Simulation summary

* trigonal Mg$_2$PCl (P3m1, No. 156), (11-20) slab, t$_{film}$ = 11.9 Å: RPBE theoretical direct gap E$_g$,dir 1.717 eV
* rhombohedral CdZnSSe (R3m, No. 160), (11-20) slab, t$_{film}$ = 4.1 Å: PBE0@PBE theoretical direct gap E$_g$,dir 3.941 eV; vs expt.: Cd0.5Zn0.5S0.5Se0.5 (wurtzite, P63mc): band gap = 2.43 eV (film, 300 K, optical transmission)
* monoclinic yttrium aluminum nitride (YAl$_2$N$_3$) (P2$_1$/m, No. 11): HSE06@PBE theoretical direct gap E$_g$,dir 2.765 eV
* hawleyite (cadmium sulfide): r²SCAN theoretical direct gap E$_g$,dir 1.544 eV; vs expt.: band gap = 2.53 eV (zincblende)
* AgGaNBr (R3m), (11-20) surface, 6.6 Å film: GGA-PBEsol theoretical direct gap E$_g$,dir 0.983 eV
* trigonal MoSeTe (P-3m1, No. 164), atomically thin sheet, 4 ML: DFT-LDA theoretical direct gap E$_g$,dir 1.291 eV
* CuPt-ordered InAlP$_2$ (R3m, No. 160), (11-20) slab, t$_{film}$ = 8.0 Å: DFT-LDA theoretical direct gap E$_g$,dir 1.673 eV; vs expt.: Al0.5In0.5P (alloy, F-43m): smallest direct gap = 2.69 eV (film, 5 K)
* rhombohedral indium gallium aluminum phosphide (In$_2$GaAl$_2$P$_5$) (R3m, No. 160), (11-20) slab, t$_{film}$ = 6.0 Å: GGA-PBEsol theoretical direct gap E$_g$,dir 0.589 eV
* phenacite-type germanium nitride: DFT-LDA theoretical direct gap E$_g$,dir 1.773 eV
* stishovite (SiO2) (P42/mnm), (100) surface, 14.7 Å film: HSE06@PBE theoretical direct gap E$_g$,dir 6.679 eV; vs expt.: bulk SiO2 (P42/mnm): optical gap = 8.75 eV (single crystal, 290 K, optical absorption threshold)
* ordered In0.25Ga0.25Al0.5N (I-4), (100) face, 9.1 Å thick: GGA-PBE theoretical direct gap E$_g$,dir 0.580 eV
* rhombohedral InGaPSb (R3m, No. 160), (11-20) slab, t$_{film}$ = 8.6 Å: PBE+D3(BJ) theoretical direct gap E$_g$,dir 0.868 eV
* corundum-type indium oxide, (0001) slab, t$_{film}$ = 9.8 Å: PBE0@PBE theoretical direct gap E$_g$,dir 3.368 eV; vs expt.: In2O3 (Ia-3): optical gap = 3.75 eV (undoped)
* zabuyelite (lithium carbonate), (0 0 1) slab, t$_{film}$ = 8.7 Å: PBE0@PBE theoretical direct gap E$_g$,dir 7.582 eV; vs expt.: bulk Li2CO3 (C2/c): optical gap = 7.5 eV (roughly, between 7.1 and 7.6 eV by the onset's assumed shape, at 295 K, by reflection electron energy loss spectroscopy)
* rhombohedral mercury zinc sulfide (HgZnS$_2$) (R3m, No. 160), (11-20) slab, t$_{film}$ = 4.0 Å: HSE06@PBE theoretical direct gap E$_g$,dir 2.869 eV
* β-indium monoselenide, atomically thin sheet, 2 ML: HSE06@PBE theoretical direct gap E$_g$,dir 1.754 eV; vs expt.: InSe (P63/mmc): band gap = 1.34 eV (as the energy of the lowest free exciton, at 17 K, by optical absorption, on a single crystal)